Calculations on Sc2Ti5O13 in Cmcm with r2SCAN meta-GGA (remark: without LO-TO splitting) yield a highest zone-center phonon of 836 cm-1.
With r2SCAN meta-GGA, we obtain for LiRuO3 in C2/c a bulk modulus of 91 GPa.
With r²SCANh, we obtain for Ag15Ge2P15N32 in P1, triclinic a theoretical band gap of 2.58 eV.
Calculations on HfTa2O3(PO4)2F2 in Pc with r²SCAN+rVV10 yield a formation energy of -3.08 eV/atom.
With HSE06 hybrid DFT, we obtain for LiBaLaWO6 in P2_1, monoclinic a magnetic moment of 0.00 μB/atom.
With r2SCAN meta-GGA, we obtain for Y4Ga2O9 in P2_1/c, monoclinic a volume of 14.0 Å³/atom.
Calculations on Ca(BF4)2 (calcium tetrafluoroborate) in P4/nnc, tetragonal with a hybrid's calculation of manganese's light (HSE06 ΔSCF on r²SCAN+U's structure, scaled to measurement) yield an energy of Mn²⁺'s emission of 2.7 eV.
With HSE06 hybrid DFT, we obtain for CdZn3O4 in Pmn21 a theoretical band gap of 2.00 eV. In experiments on CdZn3O4 (alloy, P63mc), the band gap is 2.46 eV (film, near-band-edge luminescence).